DFT results

r²SCAN run on B1-MoN in Fm-3m finished: volume = 10.1 A^3/atom [experimental value: MoN (P63mc): volume = 10.01 Å³/atom (diffraction)]
vdW-DF-cx run on orthorhombic ordered W0.5Mo0.5N in Pmm2 finished: volume = 10.1 A^3/atom
MACE-MPA-0 (machine-learned potential) run on triclinic ordered Sc0.5Al0.5BN2 in P1, P1 ordering, 56% unlike pairs (remark: doubtful: the cells may differ in a second way, such as a distortion that only some of them made, so their differences needn't come from the stated change) finished: volume = 11.1 A^3/atom
PET-OMat-S (machine-learned potential) run on rhombohedral Hf3Zr2CN4 in R3m finished: volume = 12.0 A^3/atom
GGA-PBEsol run on rhombohedral LuGa2AlS6 in R3, ε_biax = +1.5% in the (0001) plane finished: volume = 19.5 A^3/atom
MACE-MPA-0 (machine-learned potential) run on BiSbAs2O10 in P-1, +1% biaxial strain in the (100) plane finished: volume = 14.9 A^3/atom
GFN1-xTB (tight binding) run on CuAu-ordered InGaP2 in P-4m2, -1% biaxial strain in the (001) plane finished: volume = 23.8 A^3/atom
GGA-PBE run on AlB2As3 in R32 finished: volume = 20.7 A^3/atom